Compound	Space group	Theory	Quasiparticle band gap from QSGW including vertex corrections [eV]	Minimum direct band gap from QSGW with vertex corrections [eV]	observed
chalcopyrite CdSiAs2	I-42d	QSGW with the vertex	1.56	1.56	band gap 1.55 eV, band gap 1.55 eV (chalcopyrite)
cubic PdSnS	P2_13, cubic	QSGW with the vertex	0.34	0.66	-
monoclinic Hg2Ge2AsP3	C2, monoclinic	QSGW with the vertex	0.52	0.52	-
tetragonal MgHgSe2	I-42d, tetragonal	QSGW with the vertex	2.26	2.26	-